r2SCAN+rVV10 gives Co1 Ru3 Y2 in R$\bar{3}$m a mean atomic volume of 17.0 Å3/atom. HSE gives Ca2 O3 Sr1 in P$\bar{3}$m1 a mean atomic volume of 14.9 Å3/atom. HSEsol gives As1 Cd8 Sb15 Si8 in C2 a mean atomic volume of 28.9 Å3/atom. r²SCAN predicts that Co4 Fe1 Ni4 in I4/mmm has a mean atomic volume of 10.8 Å3/atom. r²SCAN predicts that Ca6 Pt5 in Immm has a mean atomic volume of 22.8 Å3/atom. HSE gives PtGeS in Pca21 a mean atomic volume of 16.9 Å3/atom. HSE06+D3 predicts that Cu2 S1 Sn1 Te2 in Cmc2$_{1}$ has a mean atomic volume of 24.5 Å3/atom. r²SCAN gives Fe1 Pu1 Si2 in P2$_{1}$/m a mean atomic volume of 16.3 Å3/atom. HSEsol gives Be8 Mo1 P16 Si3 Sn4 in I$\bar{4}$ a mean atomic volume of 18.0 Å3/atom. HSE gives tetragonal garnet CaGeO$_{3}$ a mean atomic volume of 12.2 Å3/atom. When CaGeO3 (Pnma) is measured, the volume is 10.32 Å³/atom (diffraction). r2SCAN+rVV10 gives wilkmanite (Ni$_{3}$Se$_{4}$) a mean atomic volume of 16.7 Å3/atom. Experiment gives it a volume of 16.79 Å³/atom (diffraction). r²SCAN gives Cd31 Mn1 O16 Te16 in C2 a mean atomic volume of 23.7 Å3/atom.